Calculated properties

According to r2SCAN, tungsten [Fd3̄m, #227] (+0.75% isotropic strain within the (001) plane) has an average volume per atom of 17 Å3/atom. In experiments on unstrained W (Im-3m), the volume is 15.85 Å³/atom (diffraction).